Formula & Space group & Case & Theory & Calculated smallest direct gap [eV] & experimental value \\
\hline
LaScO$_{3}$ (lanthanum scandium oxide) & P-3m1, No. 164 & - & GGA-PBE & 2.987 & LaScO3 (Pnma): band gap = 6.0 eV (onset of optical conductivity) \\
SnTiPb$_{2}$O$_{6}$ & P4/mmm, No. 123 & on the lattice of Ba2TiSnO6 & GGA-PBE & 1.980 & - \\
LuTaO$_{4}$ (lutetium orthotantalate) & P-4m2, No. 115 & - & GGA-PBEsol & 2.685 & - \\
LiSi$_{2}$N$_{3}$ & Cmc2$_{1}$, No. 36 & +3.38% shear strain between [100] and [001] & HSE06@PBE & 7.082 & - \\